AsAu2Cs4P (space group Amm2, orthorhombic) (uniaxial [100] strain of -1.6%) was studied in PET-OMAD-S (machine-learned potential), where its V/N equals 33.9 A^3/atom.

Cd2O10P2U (space group C2/m, monoclinic) was studied in PBEsol+U, where its V/N equals 14.4 A^3/atom.

Ag2Ba2GaPbZn4 (space group C2, monoclinic) (uniaxial [010] strain of -0.8%) was studied in SOGGA, where its V/N equals 22.7 A^3/atom.

Al4AuGdGe2 (space group R-3m, rhombohedral) was studied in SevenNet-l3i5 (machine-learned potential), where its V/N equals 20.4 A^3/atom.

Within vdW-DF2, Rb2S4SrZn2 (space group C2/m, monoclinic) is found to have a V/N of 28.6 A^3/atom.

Mg2O4Si (space group P-3m1, trigonal) (-2.4% equibiaxial strain in (0001)) was studied in rigid-ion Morse (force field), where its V/N equals 10.4 A^3/atom. Measurements on unstrained Mg2O4Si (Pnma) find a volume of 10.36 Å³/atom (295 K, diffraction).

Within DFT (PBEsol), Hf4Mn5Y (space group P4/mmm, tetragonal) is found to have a V/N of 15.9 A^3/atom.

Within SG4, BeMgP4PbSn (space group Aem2, orthorhombic) is found to have a V/N of 22.4 A^3/atom.

AlGaIn8P6Sb4 (space group C2, monoclinic) was studied in r2SCAN meta-GGA, where its V/N equals 28.1 A^3/atom.

Ge2N2O (space group Cmc21, orthorhombic) was studied in HSE06 hybrid DFT, where its V/N equals 13.9 A^3/atom. When Ge2N2O (Cmc21) is measured, the volume is 13.68 Å³/atom (diffraction).

Ca2CoNi3P4 (space group P-4m2, tetragonal) was studied in DFT (PBEsol), where its V/N equals 13.9 A^3/atom.

Within MS-PBEl, ZrIr8 (space group I4/mmm) is found to have a V/N of 14.6 A^3/atom.

Within r2SCAN meta-GGA, Sc4Hf2TlIn (space group P4/mmm) (+0.75% biaxial strain in the (001) plane) is found to have a V/N of 23.0 A^3/atom.

LiBSe2 (space group I-42d) (-1% uniaxial strain along [001]) was studied in HSE06 hybrid DFT, where its V/N equals 17.5 A^3/atom.

InLuSc2Se8Tl4 (space group C2/m, monoclinic) (under 1 GPa pressure) was studied in DFT (PBEsol), where its V/N equals 25.4 A^3/atom.

Within r2SCAN meta-GGA, GeNiO3 (space group R-3, rhombohedral) (ordered R-3 structure with 25% unlike-atom pairs) is found to have a V/N of 9.6 A^3/atom.